First-principles data

r2SCAN meta-GGA predicts that LaAl2Ge2 (space group P-3m1) has a volume of 22.5 Å³ per atom. When it is measured, the volume is 22.43 Å³/atom (diffraction).
r2SCAN meta-GGA gives Ga2PdTb (space group Cmcm) (remark: 4f moments left out) a net magnetic moment of 0.00 μB per atom.
r2SCAN+U gives CrScTeO6 (space group P321) a bulk modulus of 183 GPa.
r2SCAN meta-GGA predicts that MnNb8 (space group I4/mmm) has a shear modulus of 37 GPa and a Young's modulus of 103 GPa.
r2SCAN meta-GGA predicts that ZnAuLaP2 (space group Cm) has a net magnetic moment of 0.00 μB per atom.
the study of doping limits (r2SCAN+rVV10, against HSE06's band edges) predicts that Ge3TeSe2 (space group P3m1) has a n-type doping limit below the conduction-band bottom of 0.586 eV and a p-type doping limit above the valence-band top of -0.50 eV.
r2SCAN+U predicts that MnFe7As8O32 (space group Pm) has a density of 4.33 g/cm³ and an energy above competing phases of 21 meV/atom.
r2SCAN meta-GGA gives CdMg3Se4 (space group P-43m) a volume of 26.9 Å³ per atom.
HSE06 hybrid DFT predicts that SrTe2 (space group I4/mcm) has a calculated least direct gap of 1.99 eV and a calculated band gap with spin-orbit coupling of 0.75 eV.
r2SCAN meta-GGA gives the GaRh4Ge3 (10-11) surface (space group R3) a surface energy of 1.30 J/m².
r2SCAN meta-GGA gives Ca2Rh3Sb (space group R-3m) a density of 7.43 g/cm³, an energy above competing phases of -5 meV/atom, a cohesive energy of 4.53 eV/atom and a states at Fermi level of 0.52 per eV per atom.
HSE06 hybrid DFT gives Mo12VIn11O48 (space group Cmmm) a calculated band gap of 1.94 eV.